Calculated properties

Experiment gives unstrained BaS (NaCl structure, Fm-3m) a smallest direct gap of 3.94 eV (2 K, at X). Calculations on NaCl-type BaS ((001)-plane biaxial strain: +1.6%) with r2SCAN meta-GGA yield a calculated Eg^dir of 2.643 eV. Calculations on Mg3Sb2 (P-3m1) (-1.5% biaxial strain in the (0001) plane) with GGA-PBE yield a calculated Eg^dir of 1.127 eV. With GGA-PBE, we obtain for rocksalt MgS ((001)-plane biaxial strain: +2%) a calculated Eg^dir of 3.561 eV. Experimentally, O2Si (P42/mnm) at ambient pressure has an optical gap of 8.75 eV (single crystal, 290 K, optical absorption threshold). With r2SCAN meta-GGA, we obtain for β-cristobalite O₂Si (I4̄2d) (8 GPa) a calculated Eg^dir of 7.446 eV.